As measured, undoped CdSnP2 (chalcopyrite, I-42d) has a band gap of 1.17 eV (direct, lowest interband transition A). We ran HSE06 on an Ag substitutional on Sn (Ag(Sn)) in chalcopyrite cadmium tin phosphide (I4̄2d) (1 in 8) and found that its calculated widest gap near the Fermi level is 0.842 eV and its calculated gap between filled and empty levels is 0.000 eV.
When monoclinic As3 Ge2 Mg2 P1 (C2) is calculated with r2SCAN0, the calculated widest gap near the Fermi level is 2.697 eV and the calculated gap between filled and empty levels is 2.697 eV.
When rhombohedral Al1 As2 B1 (R3m) is calculated with mTASK, the calculated widest gap near the Fermi level is 1.340 eV and the calculated gap between filled and empty levels is 1.340 eV.
When cubic double perovskite strontium aluminum tantalate is calculated with DD-r2SCANH, the calculated widest gap near the Fermi level is 6.329 eV and the calculated gap between filled and empty levels is 6.329 eV.
Experimentally, undoped GeS2 (phase not stated) has a band gap of 3.4 eV. We ran PBE0 on a C substitutional on S (C(S)) (site 1 of 3) in orthorhombic GeS₂ (germanium disulfide) (Fdd2) (1 in 24) and found that its calculated widest gap near the Fermi level is 3.478 eV, its calculated gap between filled and empty levels is 3.478 eV, its net spin moment of the cell is 2 μB and its largest spin moment on one atom is 1.106 μB.
When InGaAl2P4 (P2221) is calculated with HSE06, the calculated widest gap near the Fermi level is 2.213 eV and the calculated gap between filled and empty levels is 2.213 eV.
We ran r2SCAN0 on trigonal As2 Na2 Th1 (P3̄m1) and found that its calculated widest gap near the Fermi level is 2.728 eV and its calculated gap between filled and empty levels is 2.728 eV.
We ran HSE06 on trigonal Al2 In3 N8 Sc3 (P3m1) and found that its calculated widest gap near the Fermi level is 2.814 eV and its calculated gap between filled and empty levels is 2.814 eV.
We ran BLYP on a Pb substitutional on Si (Pb(Si)) in orthorhombic beryllium silicon nitride (1 in 16) and found that its calculated widest gap near the Fermi level is 3.963 eV and its calculated gap between filled and empty levels is 3.963 eV.
In experiments on Mo2 Se3 Te1 (alloy, P63/mmc), the optical gap is 1.42 eV (1 layer, photoluminescence peak). We ran HSE06+D3(BJ) on a Br substitutional on Te (Br(Te)) in hexagonal Mo2 Se3 Te1 (P6̄m2) (1 in 6) and found that its calculated widest gap near the Fermi level is 0.820 eV, its calculated gap between filled and empty levels is 0.000 eV and its largest spin moment on one atom is 0.184 μB.
Measurements on undoped B1 Br2 O3 Rb1 Zn2 (R32) find an optical gap of 5.79 eV (UV absorption edge). We ran PBEsol on a neutral Br monovacancy (V(Br)) in rhombohedral B1 Br2 O3 Rb1 Zn2 (R32) (36-atom cell) and found that its calculated widest gap near the Fermi level is 2.458 eV and its calculated gap between filled and empty levels is 0.467 eV.
In experiments on HgO (Pnma), the band gap is 1.9 eV (montroydite). When orthorhombic mercuric oxide is calculated with HSE06+D3(BJ), the calculated widest gap near the Fermi level is 2.610 eV and the calculated gap between filled and empty levels is 2.610 eV.
When Mg2AsPO7 (Cm) is calculated with rMS-RPBEl, the calculated widest gap near the Fermi level is 4.777 eV and the calculated gap between filled and empty levels is 4.777 eV.
When orthorhombic Al2 As7 Ga6 Sb1 (Pmm2) is calculated with HSE06, the calculated widest gap near the Fermi level is 1.355 eV and the calculated gap between filled and empty levels is 1.355 eV.
We ran DD-r2SCANH on tetragonal Hf3 O8 Zr1 (I4̄2m) and found that its calculated widest gap near the Fermi level is 6.868 eV and its calculated gap between filled and empty levels is 6.868 eV.
In the lab, Mg2GeO4 (spinel, Fd-3m) shows an optical gap of 5.1 eV (film, spectroscopic ellipsometry). When a Bi substitutional on Ge (Bi(Ge)) in orthorhombic Mg₂GeO₄ (magnesium orthogermanate) (Imma) (25% Bi) is calculated with HSE06, the calculated widest gap near the Fermi level is 2.230 eV and the calculated gap between filled and empty levels is 0.000 eV.
We ran HSE06@PBE on a neutral S monovacancy (V(S)) (site 4 of 5) in monoclinic Cd6 S5 Se1 (Cm) (24-atom cell) and found that its calculated widest gap near the Fermi level is 1.999 eV and its calculated gap between filled and empty levels is 1.999 eV.
When trigonal Hg2 S5 Se3 Zn6 (P3m1) is calculated with HSE06, the calculated widest gap near the Fermi level is 0.860 eV and the calculated gap between filled and empty levels is 0.860 eV.
When monoclinic Ba2 Si1 Te4 (P2₁/m) is calculated with GW (G₀W₀@r2SCAN), the calculated widest gap near the Fermi level is 2.194 eV and the calculated gap between filled and empty levels is 2.194 eV.
When a Mo substitutional on Ge (Mo(Ge)) (site 2 of 3) in triclinic Ca1 Ge2 O5 (P1̄) (1 in 12) is calculated with DD-r2SCANH, the calculated widest gap near the Fermi level is 3.908 eV, the calculated gap between filled and empty levels is 3.908 eV, the net spin moment of the cell is 2 μB and the largest spin moment on one atom is 1.233 μB.
We ran SCAN+rVV10 on a neutral Al vacancy (next to 3 As and 1 Sb) in Al6As5Sb (C222) (24-atom cell) and found that its calculated widest gap near the Fermi level is 0.969 eV and its calculated gap between filled and empty levels is 0.000 eV.
When an atomically thin sheet of Al1 As1 S1 Si1 is calculated with HSE12s, the calculated widest gap near the Fermi level is 2.437 eV and the calculated gap between filled and empty levels is 2.437 eV.
We ran PBEsol on a P substitutional on Te (P(Te)) (site 1 of 4) in triclinic Be1 Cd2 Mg1 Te4 (P1) (1 in 16) and found that its calculated widest gap near the Fermi level is 1.354 eV and its calculated gap between filled and empty levels is 0.000 eV.
We ran B3PW91 on a S substitutional on F (S(F)) (site 3 of 3) in monoclinic F8 Ge2 Sn1 (C2/m) (1 in 24) (remark: doubtful: a hybrid seldom loses a moment, so this one has probably kept a false state from its start) and found that its calculated widest gap near the Fermi level is 2.034 eV, its calculated gap between filled and empty levels is 0.000 eV, its net spin moment of the cell is 0.000 μB and its largest spin moment on one atom is 0.000 μB.
When triclinic Mn1 O4 Pd1 (P1̄) is calculated with HSE06, the calculated widest gap near the Fermi level is 1.312 eV, the calculated gap between filled and empty levels is 1.312 eV and the largest spin moment on one atom is 2.659 μB.
When a neutral Cd antisite on the Te site (Cd(Te)) (next to 1 Cd and 3 Pb) in orthorhombic Cd2 Pb1 Te3 (Pmn2₁) (24-atom cell) is calculated with DD-RSH-CAM+SOC, the calculated widest gap near the Fermi level is 1.020 eV and the calculated gap between filled and empty levels is 1.020 eV.
We ran RS-DDH on majindeite (Mg₂Mo₃O₈) (remark: doubtful: a label or description may not fit the structure that was computed) and found that its calculated widest gap near the Fermi level is 1.915 eV and its calculated gap between filled and empty levels is 1.915 eV.
We ran LDA on orthorhombic Cs1 F3 Na2 (Immm) and found that its calculated widest gap near the Fermi level is 5.364 eV and its calculated gap between filled and empty levels is 5.364 eV.
When a Pb substitutional on Ge (Pb(Ge)) in stannite-type Cu₂ZnGeTe₄ (1 in 4) is calculated with HSE06, the calculated widest gap near the Fermi level is 0.212 eV and the calculated gap between filled and empty levels is 0.000 eV.
We ran SCAN+rVV10 on Al7SiP6As2 (Imm2) (far pair) and found that its calculated widest gap near the Fermi level is 1.560 eV and its calculated gap between filled and empty levels is 0.000 eV.
When a Si substitutional on N (Si(N)) in triclinic Cl4 N1 V1 (P1̄) (1 in 6) is calculated with LC-ωPBE, the calculated widest gap near the Fermi level is 7.431 eV, the calculated gap between filled and empty levels is 7.431 eV and the net spin moment of the cell is 3 μB.
Experimentally, Si0.5Ge0.5 (alloy, amorphous) has an optical gap of 1.45 eV (film, hydrogenated a-Si,Ge:H, about 50 at.% Ge, glow discharge, Tauc plot). We ran PBEsol on an Al substitutional on Si (Al(Si)) (next to 3 Ge and 1 Si) in monoclinic Ge1 Si1 (Cm) (1 in 18) and found that its calculated widest gap near the Fermi level is 0.322 eV and its calculated gap between filled and empty levels is 0.000 eV.